CeLaTe₆ (Amm2), 2D form, thickness of 2 layers
functional: DFT (r2SCAN)
remark: doubtful
N(E) within ~0.2 eV of E_F: 0.378 states/eV per atom
spin polarization around the Fermi energy: 45.77 %

gamma-trisilicon tetranitride (Fd3̄m), neutral nitrogen vacancy defect (VN), 28 atoms per supercell
functional: PBE0
remark: doubtful
theoretical largest eigenvalue gap in the neighborhood of the Fermi level: 1.597 eV
net spin magnetisation per cell: 0.250 μ_B
largest local spin magnetic moment μ_spin: 0.044 μ_B
lab value: undoped Si3N4 (cubic spinel, Fd-3m): band gap 4.8 eV (powder, soft X-ray absorption and emission spectroscopy)

MnCoSn₂(110) (Fm3̄m), 6.7 Å slab
functional: MACE-MPA-0 (machine-learned potential)
remark: not the ground state
surface energy σ: 0.4 J/m²

Ba₃HfTi₂O₉ (Pmm2), neutral hafnium antisite on the barium site (HfBa) (site 2 of 2), 30 atoms per supercell
functional: DFT-PBE
mean outward relaxation of the nearest neighbours around the defect: -0.080 Å
maximum host-atom displacement: 0.224 Å

CuPt-ordered InGaAs₂ (R3m), neutral indium antisite on the gallium site (InGa), 28-atom simulation cell, with respect to the elemental phases
functional: vdW-DF-C09
remark: doubtful: it includes the strain energy of another functional's geometry
energy of formation: 0.2 eV

Ga₅Al₃As₈ (P3m1), substitutional germanium impurity at the gallium site (GeGa) (site 5 of 5), substituted fraction x = 1/15
functional: DFT-PBE
unit cell dimension a: 4.076 Å
unit-cell edge length c: 26.67 Å
avg. dopant–NN distance (4 neighbors): 2.530 Å
relative change in volume per atom: 0.708 %

Sn₃Ge (I4̄2d)
functional: DFT-PBEsol
density ρ: 7.229 g/cm³
average nearest-neighbor distance ⟨d_NN⟩: 2.873 Å
unit cell dimension a: 7.989 Å
unit-cell edge length c: 6.173 Å
mean nearest-neighbour (NN) distance of tin for a coordination number of 6: 3.012 Å
mean nearest-neighbour (NN) distance of germanium for a coordination number of 6: 2.906 Å

Ba₄TeS₃ (Pm3̄m)
functional: DFT-PBEsol
volume per atom: 35 Å³/atom

HfZrSeS₃O₂, 2D form
functional: DFT (LDA)
theoretical energy gap: 0.9 eV

HgTe, (110) film, about 7 Å thick, with Se for the outermost Te
functional: HSE06@PBE
ionization energy: 5.8 eV

2H-cadmium diiodide
functional: LAK
conduction-band effective mass: 0.46 m_0

CsKSiF₆(110) (F4̄3m), 6.1 Å slab
functional: DFT (LDA)
ionization energy: 7.9 eV

tetragonal strontium acetylide
functional: HSEsol
theoretical largest eigenvalue gap in the neighborhood of the Fermi level: 2.858 eV
theoretical gap between the highest occupied and lowest unoccupied levels: 2.858 eV

YSc₂In₂N₅ (C2/m)
functional: DFT-PBE
ΔE_f: -1.0 eV per atom

BN (boron nitride) (Cmc2₁), neutral hydrogen in an interstitial position (Hᵢ), (112̄0)-oriented, in-plane biaxial strain of +1.6%, supercell size 32 atoms
functional: DFT (LDA)
net spin magnetisation per cell: 1 μ_B
largest local spin magnetic moment μ_spin: 0.294 μ_B

GaAl₂N₃ (P3̄m1), neutral aluminum antisite on the nitrogen site (AlN) (next to 6 Al), 24-atom simulation cell, with respect to the elemental phases
functional: DFT (r2SCAN)
energy of formation: 15.6 eV

CsRbSe3 (Cmc21)
functional: rSCAN
remark: doubtful: it includes the strain energy of another functional's geometry
excess enthalpy over a mechanical mixture of Cmc21 Rb₂Se₃ and Cmc21 Cs₂Se₃: 14.33 meV/atom

FeNiB₂(100) (Pmn2₁), 6.1 Å slab
functional: RPBE
remark: doubtful
vacuum work function: 4.8 eV

MgZnGe₂Te₆ (Pm)
functional: DFT-PBEsol
remark: doubtful: the cell and its end members may not have kept one structure
excess enthalpy over a mechanical mixture of Pm MgGeTe₃ and Pm ZnGeTe₃: 1.203 meV/atom

NaLaO2 (I41/amd)
functional: DFT (LDA)
theoretical energy gap: 3.0 eV

W₄Mo₃ (I4/mmm), neutral tungsten vacancy defect (VW) (next to 4 Mo and 4 W), supercell size: 35 atoms, chemical potential limit: W-rich
functional: r²SCAN+SOC
remark: doubtful: it includes the strain energy of another functional's geometry
energy of formation: 3.4 eV

LaLuO₃ (lanthanum lutetium oxide) (P2₁/m)
functional: DFT (r2SCAN)
remark: doubtful
hole effective mass (harmonic mean over directions): 5.328 m_0

SnBiSbTe₄, neutral tellurium vacancy defect (VTe) (next to 3 Sb and 3 Sn) in a sheet, 28-atom simulation cell, with respect to the elemental phases
functional: PBE+D3(BJ)
remark: doubtful: it includes the strain energy of another functional's geometry
energy of formation: 2.1 eV

HfZrWMo₃ (R3m), neutral molybdenum antisite on the hafnium site (MoHf), 24-atom simulation cell, with respect to the elemental phases
functional: DFT (LDA)
remark: doubtful: it includes the strain energy of another functional's geometry
energy of formation: 1.9 eV